europous fluoride (space group No. 225) by PBEsol+U (remark: on the crystal relaxed again in that) → optical permittivity ε_opt 2.50; vs experimental value: electronic permittivity = 2.42 (fluorite, 80 K)
BaNd2Ti3O10 (space group No. 11) by revPBE+D3 → optical permittivity ε_opt 5.35
chalcostibite CuSbS2 (space group Pnma) by revPBE → optical permittivity ε_opt 13.4
wolframite-type manganese(II) molybdate by revPBE → optical permittivity ε_opt 9.67
sodium bromate (space group No. 198), on the r2SCAN+rVV10 structure by r2SCAN → optical permittivity ε_opt 2.73
spinel zinc gallium oxide (space group No. 227) by LDA → optical permittivity ε_opt 4.15; vs experimental value: electronic permittivity = 3.78 (single crystal, infrared ellipsometry)
hübnerite (manganese tungsten oxide) by B3LYP → optical permittivity ε_opt 4.71; vs experimental value: electronic permittivity = 6.25 (monoclinic wolframite-type, single crystal, along c, 10 K, polarized infrared reflectivity)
rutile magnesium difluoride (space group No. 136), on the r2SCAN structure by r2SCAN with independent particles and G0W0's gap → optical permittivity ε_opt 1.77; vs experimental value: electronic permittivity = 1.9 (rutile)
santarosaite (copper(II) metaborate), on the r2SCAN+rVV10 structure by HSE06 (remark: on the structure from r²SCAN+rVV10) → optical permittivity ε_opt 3.15
chalcopyrite silver gallium ditelluride, on the r2SCAN+rVV10 structure by r2SCAN with spin-orbit coupling (remark: by independent particles and with the shift to HSE06's gap) → optical permittivity ε_opt 9.32; vs experimental value: electronic permittivity = 11 (chalcopyrite, along c)
magnesite (magnesium carbonate) (space group No. 167), on the r2SCAN+D4 structure by r2SCAN → optical permittivity ε_opt 2.67
rock-salt PbTe (space group Fm-3m) by revPBE → optical permittivity ε_opt 24.6; vs experimental value: electronic permittivity = 32.6 (rock-salt)
KTaO3 (space group Pm-3m), on the r2SCAN structure by r2SCAN with independent particles and r2SCAN's gap → optical permittivity ε_opt 4.90; vs experimental value: electronic permittivity = 4.3 (single crystal, infrared reflectivity)
Bi4O3(BO3)2 (space group P21/c) by revPBE+D3 → optical permittivity ε_opt 5.50
Ba2TbNbO6 (space group I4/m), on the r2SCAN+D4 structure by r2SCAN → optical permittivity ε_opt 4.47
cubic double perovskite strontium aluminum niobate by r2SCAN0 → optical permittivity ε_opt 3.84